First-principles data

When Ti2AlN (P63/mmc) is calculated with r2SCAN+D4, the unit-cell parameter a is 2.969 Å and the c-axis lattice parameter is 13.582 Å. When Ti2AlN (P63/mmc) is measured, a = 2.99, c = 13.61 Å.

We ran SCAN on Be3Al2Si6O18 beryl and found that its formation energy per atom is -3.11 eV per atom. In the lab, Be3Al2Si6O18 (P6/mcc) shows a formation enthalpy of -9007 kJ/mol (beryl, 298 K).

We ran DFT-PBEsol on inverse spinel CuFe2O4 (Imma) and found that its net spin moment is 0.12 μB/atom. Experimentally, CuFe2O4 (spinel) has a saturation moment per atom of 0.186 μB.

We ran DFT-HSE06 on LiYbW2O8 (P2/c, monoclinic) and found that its net spin moment is 0.08 μB/atom.

When double perovskite cesium sodium iron chloride (Fm-3m, cubic) is calculated with HSEsol (remark: in its own antiferromagnetic order), the net spin moment is 0.00 μB/atom.

We ran optB86b-vdW on perovskite barium tin oxide and found that its bulk modulus B_0 is 146 GPa. Measurements on BaSnO3 (Pm-3m) find a bulk modulus of 145.8 GPa (polycrystal, 95% dense, ultrasonic pulse-echo).

When Zn2MoO4(TeO3) (P2_1, monoclinic) is calculated with vdW-DF2, the atomic volume is 15.6 Å3/atom. In the lab, it shows a volume of 14.14 Å³/atom (293 K, diffraction).

We ran G₀W₀@r2SCAN on zinc-blende gallium(III) antimonide (F-43m, cubic) (r2SCAN+rVV10 optimized structure) and found that its calculated minimum direct band gap is 1.03 eV. As measured, it has a band gap of 0.68 eV (300 K).

When neodymium scandium oxide (NdScO3) (Pnma, orthorhombic) (r2SCAN-optimized structure) is calculated with DD-RSH-CAM (remark: 4f levels left out), the calculated energy band gap is 7.46 eV. Experiment gives NdScO3 (Pnma) a band gap of 5.52 eV (film, ellipsometry).

We ran DFT-PBEsol on tungsten telluride (WTe2) (Pmn2_1, orthorhombic) and found that its atomic volume is 25.7 Å3/atom.

When cerussite (lead(II) carbonate) (Pnma, orthorhombic) is calculated with HSEsol, the formation energy per atom is -1.44 eV per atom. Experimentally, it has a formation enthalpy of -699.2 kJ/mol (cerussite, 298.15 K).

When orthorhombic YFeO3 (Pnma) is calculated with RPBE, the unit-cell parameter a is 5.688 Å, the b is 7.750 Å and the c-axis lattice parameter is 5.337 Å. Experiment gives it a = 5.591, b = 7.604, c = 5.282 Å (powder XRD, on the paper's own axes).

We ran LAK on GdFe3(BO3)4 (R32) and found that its calculated minimum direct band gap is 2.26 eV.

When half-Heusler lithium zinc phosphide is calculated with DFT-PBE, the unit-cell parameter a is 5.748 Å. Measurements on it find a = 5.76 Å (filled zincblende).

We ran DFT-HSE06 on Cs2CuNbSe4 (Fddd, orthorhombic) (r2SCAN+rVV10 optimized structure) and found that its calculated energy band gap is 2.55 eV.

When Co2FeSi (Fm-3m, cubic) is calculated with DFT (LDA), the Co spin magnetic moment m_s is 1.17 Bohr magnetons and the Fe spin magnetic moment m_s is 2.50 Bohr magnetons. Experiment gives it an ordered moment of 1.2 μB (L2_1 full Heusler, for Co, 300 K, XMCD at L2) and an ordered moment of 2.6 μB (L2_1 full Heusler, for Fe, 300 K, XMCD at L2).

We ran G₀W₀@HSE06 on magnesium ferrite (MgFe2O4) (Imma, orthorhombic) (using the r2SCAN+U-optimized structure) and found that its calculated minimum direct band gap is 4.12 eV.

We ran r2SCAN0 on orthorhombic perovskite samarium ferrite and found that its unit-cell parameter a is 5.583 Å, its b is 7.670 Å and its c-axis lattice parameter is 5.361 Å. Measurements on it find a = 5.592, b = 7.708, c = 5.399 Å (296 K, diffraction, on the paper's own axes).

When 2H-tungsten(IV) selenide (P6_3/mmc, hexagonal) is calculated with DFT-HSE06 (remark: the highest polar mode's), the long-wavelength transverse optical (TO) phonon frequency is 319 cm^-1.

When rhombohedral BiFeO3 (R3c) is calculated with revPBE, the calculated minimum direct band gap is 1.19 eV.

When hydroxyl topaz (Al2SiO4(OH)2) (Pnma, orthorhombic) is calculated with BEEF-vdW, the formation energy per atom is -2.37 eV per atom.

When beta-germanium monotelluride is calculated with DFT (LDA), the formation energy per atom is -0.08 eV per atom. In experiments on GeTe (R3m), the formation enthalpy is -32.64 kJ/mol, or -0.16912 eV/atom (298 K).

We ran RPBE on CsCl-type ScRh and found that its formation energy per atom is -0.99 eV per atom. As measured, it has a formation enthalpy of -189 kJ/mol, or -0.979 eV/atom.

When Pb4FeSb6S14 (P2_1/c, monoclinic) is calculated with HSE06+D3 (remark: D3 may have made this false; in its own antiferromagnetic order), the net spin moment is 0.00 μB/atom.